Computed values

[DFT-HSE06] Ba3 Mn2 S6 [I4/mmm], ferromagnetically ordered: largest local spin magnetic moment μ_spin = 4.021 Bohr magnetons
[DFT-r2SCAN] Ni1 O1 [R-3m], under uniaxial strain of +1.5% in the [1-100] direction, other dimensions fixed: largest local spin magnetic moment μ_spin = 1.563 Bohr magnetons, energy relative to the unstrained structure = 1.960 meV per atom, uniaxial stress (+ tensile, − compressive) = 5.049 GPa [experiment: unstrained Ni1 O1 (rhombohedral, R-3m): ordered moment = 2 μB (for Ni, neutron diffraction)]
[DFT-HSE06] Al1 Cu2 Fe1 O4 [P-3m1], +1% biaxial strain parallel to (10-10): largest local spin magnetic moment μ_spin = 1.028 Bohr magnetons
[DFT-HSE06] As1 Mo1 O5 [C2/c], at a pressure of 4 GPa: largest local spin magnetic moment μ_spin = 0.863 Bohr magnetons
[HSE12s] Fe1 H1 O3 Sr2 [Immm]: largest local spin magnetic moment μ_spin = 4.100 Bohr magnetons
[WC] Ca1 Fe1 O1 S1 [Cmc21]: largest local spin magnetic moment μ_spin = 3.319 Bohr magnetons
[B1WC] MnGeO3 [C2/c], spins ferromagnetic: largest local spin magnetic moment μ_spin = 4.562 Bohr magnetons [experiment: MnGeO3 (C2/c): ordered moment = 4.29 μB (for Mn, 4 K, neutron powder diffraction)]
[DFT-HSE06] Fe2 La2 O3 S2 [I4/mmm], ferromagnetic (101) planes stacked antiferromagnetically: largest local spin magnetic moment μ_spin = 3.527 Bohr magnetons [experiment: Fe2 La2 O3 S2 (anti-Sr2MnO2Mn2Sb2 type, tetragonal, I4/mmm): ordered moment = 3.3 μB (for Fe, 1.8 K, neutron powder diffraction)]